1. triclinic Ag$_2$Mo$_2$O$_7$: DFT-r2SCAN formation energy -1.60 eV per atom
2. RbNaThSe3 in P21/m: r²SCAN+rVV10 formation energy -1.74 eV per atom
3. WMo15 in Cmmm: DFT-r2SCAN formation energy 0.00 eV per atom
4. Ti$_3$Mo$_2$Pt in Cmmm: DFT-r2SCAN formation energy -0.47 eV per atom
5. LaUS3 in Pnma: DFT-r2SCAN formation energy -2.23 eV per atom
6. K2LiNbS4 in P-1: r²SCAN+rVV10 formation energy -1.42 eV per atom
7. Li$_2$CePN in I4/mcm: DFT-r2SCAN formation energy -1.15 eV per atom
8. CsNiUS$_3$ in Cmcm: r²SCAN+rVV10 formation energy -1.49 eV per atom
9. RbO$_2$ in Immm: DFT-r2SCAN formation energy -0.94 eV per atom [lab value: Rb2O4 (I4/mmm): formation enthalpy -135 kcal/mol]
10. Ce$_2$CoRu$_3$ in R$\bar{3}$m: DFT-r2SCAN formation energy -0.26 eV per atom
11. Cs3Ca2USe6 in C2/m: r²SCAN+rVV10 formation energy -1.80 eV per atom
12. Rb$_6$Ge$_2$O$_7$ in P2$_1$/c: DFT-r2SCAN formation energy -1.84 eV per atom
13. SrZnBe$_2$F$_8$ in C2/m: DFT-r2SCAN formation energy -3.45 eV per atom
14. Ca$_2$PtSi$_3$ in Fmmm: DFT-r2SCAN formation energy -0.84 eV per atom
15. Yb$_2$Cu(SO$_4$)$_2$(TeO$_3$)$_2$ in P$\bar{1}$: DFT-r2SCAN formation energy -1.86 eV per atom
16. RbICl2 in R-3m: r²SCAN+rVV10 formation energy -1.31 eV per atom [lab value: RbICl2 (Pnma): formation enthalpy -491.3 kJ/mol (powder, reaction calorimetry with aqueous silver nitrate)]